Calculated properties

Formula  Space group  System  Functional  Calculated bandgap energy [eV]  expt.
rhombohedral BaTiO$_{3}$  -  -3% biaxial strain in the (0001) plane  GW (G0W0@PBE)  3.94  unstrained BaTiO3 (perovskite, P4mm): band gap 3.3 eV (approximate)
alpha-FeSO4  Cmcm  -1.2% uniaxial strain along [100]  HSE03  3.54  -
In$_{2}$NSb  P-4m2, no. 115  -  HSEsol  0.00  -
GeSi2C2Sn  Cm  +1% uniaxial strain along [010]  optB88-vdW  0.00  -
Ag$_{4}$PdCuSn$_{2}$  Pm, no. 6  +1.5% biaxial strain in the (001) plane, other dimensions held  vdW-DF-C09  0.00  -
paraelectric LiNbO$_{3}$  -  -  HSE06@PBE  4.54  LiNbO3 (R3c): band gap 4.0 eV (approximate)
Sn$_{4}$S$_{2}$TeSe  Pm, no. 6  +2.4% biaxial strain in the (001) plane, other dimensions held  optB88-vdW  0.78  -
Sr2Zr2O3S3  Pmmm  -  PBE0@PBE  2.97  -
Cd$_{4}$S$_{3}$Se  P3m1, no. 156  at 4 GPa  PBE  0.88  -
TlGaTi2S6  Pmm2  -0.5% uniaxial strain along [100]  PBEsol  0.16  -
CaAl$_{2}$HfO$_{6}$  Imm2, no. 44  at 12 GPa  PW91  4.19  -
Ga$_{2}$AlN$_{3}$  P3m1, no. 156  +4.5% biaxial strain in the (0001) plane, other dimensions held  PBE  1.66  Ga2AlN3 (alloy, P63mc): band gap 4.09 eV (film, photoluminescence peak)